DFT results

With PBEsol, we obtain for AgCrS₂ (#12) a largest atomic spin magnetic moment of 2.588 Bohr magnetons. In experiments on AgCrS2 (R3m), the ordered moment is 2.66 μB (for Cr, at 1.5 K, by neutron diffraction, on a powder). Calculations on HfSnGe₄Si₂O₁₆ (#8) (-3% (100) biaxial strain, out-of-plane dimension fixed) with r2SCAN yield a mean nearest-neighbour (NN) spacing of 1.816 Å, a minimum first-shell coordination distance d_min of Ge of 1.824 Å and a longest Ge–X distance (X = first-shell neighbor) of 1.906 Å.